DFT results

| compound | symmetry | case | method | result | expt. |
|---|---|---|---|---|---|
| hcp Ar | #194 | - | RS-DDH | calculated lowest direct bandgap 14.12 eV | Ar (fcc, Fm-3m): band gap 14.2 eV |
| CTe2 | Pbcn | at 0.5 GPa | LDA | calculated lowest direct bandgap 0.504 eV | - |
| Pb2ZnO2Cl2 | C2/m | - | B1WC | calculated lowest direct bandgap 3.606 eV | - |
| CH2ClI | Pna21 | at 4 GPa | rVV10 | calculated lowest direct bandgap 2.729 eV | - |
| O6 Sn1 Y2 Zn1 | #12 | - | HSE06 | calculated lowest direct bandgap 4.471 eV; hole effective mass (harmonic mean over directions) 0.930 mₑ | - |
| Ag1 Cd1 Cu1 Si1 Te4 | #82 | (001) plane strained biaxially by -0.8% | HSEsol | calculated lowest direct bandgap 1.103 eV | - |
| Ag2 S2 Sn1 Te1 | #36 | - | HSE06 | calculated lowest direct bandgap 1.216 eV | - |
| CH₃Cl | #36 | at 3 gigapascals | HSE06+D3 | calculated lowest direct bandgap 7.512 eV | - |
| C₄H₆ | #12 | - | SCC-DFTB+LJ (tight binding) | calculated lowest direct bandgap 6.975 eV | - |
| Na2SrSe2 | P-3m1 | -1% biaxial strain in the (11-20) plane | r²SCAN | calculated lowest direct bandgap 3.083 eV | - |
| MgPbSnTe3 | P3m1 | - | BEEF-vdW | calculated lowest direct bandgap 0.710 eV | - |
| Br2 Cd1 | - | freestanding sheet, uniaxial strain of +2% in the sheet plane, transverse to the shortest primitive vector | HSE06 | calculated lowest direct bandgap 4.233 eV | - |
| α-GeSe | #62 | (001) plane strained biaxially by -3% | PBEsol0 | calculated lowest direct bandgap 2.105 eV | unstrained GeSe (Pnma): smallest direct gap 1.15 eV (single crystal, room-temperature absorption) |
| HfTiO4 | Pm | - | TASK | calculated lowest direct bandgap 3.479 eV | - |
| ordered Si₀.₅Ge₀.₅ | #82 | - | HSE06 | calculated lowest direct bandgap 1.854 eV; hole effective mass (harmonic mean over directions) 0.168 mₑ | - |
| Sn3HfS3Se5 | P3m1 | - | MS2 | calculated lowest direct bandgap 1.335 eV | - |